First-principles data

| compound | symmetry | system | theory | remark | result | experiment |
|---|---|---|---|---|---|---|
| BaNb4O6 | P4/mmm | Pb substituting for Nb (5-fold site), 1 in 16 | r²SCAN | - | unit-cell edge length a 4.234 Å; lattice constant c 8.200 Å; mean dopant–neighbour distance over the 5 closest atoms 2.255 Å; volumetric strain based on volume per atom 1.840 % | - |
| ordered LiBa0.5Sr0.5P | C2/m | - | GGA-PBEsol | - | unit-cell edge length a 7.648 Å; unit-cell parameter b 4.416 Å; lattice constant c 8.189 Å; density ρ 3.611 g/cc; average distance from each atom to its closest neighbor 2.782 Å; average distance d_avg from Sr to the 12 nearest atoms 3.172 Å | - |
| Ca4AuAg2In | R-3m | Pt substituting for Au, 1 in 4 | r²SCAN | - | unit-cell edge length a 5.230 Å; lattice constant c 25.46 Å; mean dopant–neighbour distance over the 8 closest atoms 3.071 Å; volumetric strain based on volume per atom -0.768 % | - |
| Ti | P6/mmm | - | r²SCAN | - | unit-cell edge length a 4.568 Å; lattice constant c 2.825 Å | a = 4.613, c = 2.825 Å (5.7 K, X-ray diffraction) |
| GaAl3As2Sb2 | R3m | Ge substituting for As (next to 4 Al), 1 in 8 | r²SCAN | - | unit-cell edge length a 4.179 Å; lattice constant c 41.45 Å; mean dopant–neighbour distance over the 4 closest atoms 2.459 Å; volumetric strain based on volume per atom -0.025 % | - |
| Pd4LaP2 | P4_2/mnm | C replacing P, 1 in 8 | r²SCAN | - | unit-cell edge length a 7.926 Å; lattice constant c 3.684 Å; mean dopant–neighbour distance over the 6 closest atoms 2.390 Å; volumetric strain based on volume per atom -1.257 % | - |
| AuLaBa2 | P4mm | - | r²SCAN | - | unit-cell edge length a 3.979 Å; lattice constant c 10.82 Å; density ρ 5.918 g/cc; average distance from each atom to its closest neighbor 3.454 Å; separation of the closest pair of atoms 3.141 Å | - |
| Ti2Ta2C3 | P-1 | - | r²SCAN | - | unit-cell edge length a 3.117 Å; unit-cell parameter b 5.325 Å; lattice constant c 5.414 Å | - |
| CdBeGeO4 | I-4 | - | r²SCAN | - | unit-cell edge length a 4.827 Å; lattice constant c 7.260 Å | - |
| MnSb2S4 | P-1 | - | r2SCAN+rVV10 | not the ground state | unit-cell edge length a 3.800 Å; unit-cell parameter b 6.568 Å; lattice constant c 13.93 Å | - |
| Zr2Ti3C2N3 | C2/m | Hf replacing Zr, 16.7% Hf | r²SCAN | - | unit-cell edge length a 10.42 Å; unit-cell parameter b 3.139 Å; lattice constant c 7.676 Å; mean dopant–neighbour distance over the 6 closest atoms 2.231 Å; volumetric strain based on volume per atom -0.357 % | - |
| RhZnLaGe2 | I-4m2 | - | r²SCAN | - | unit-cell edge length a 4.207 Å; lattice constant c 10.71 Å; density ρ 7.930 g/cc; average distance from each atom to its closest neighbor 2.662 Å; separation of the closest pair of atoms 2.516 Å | - |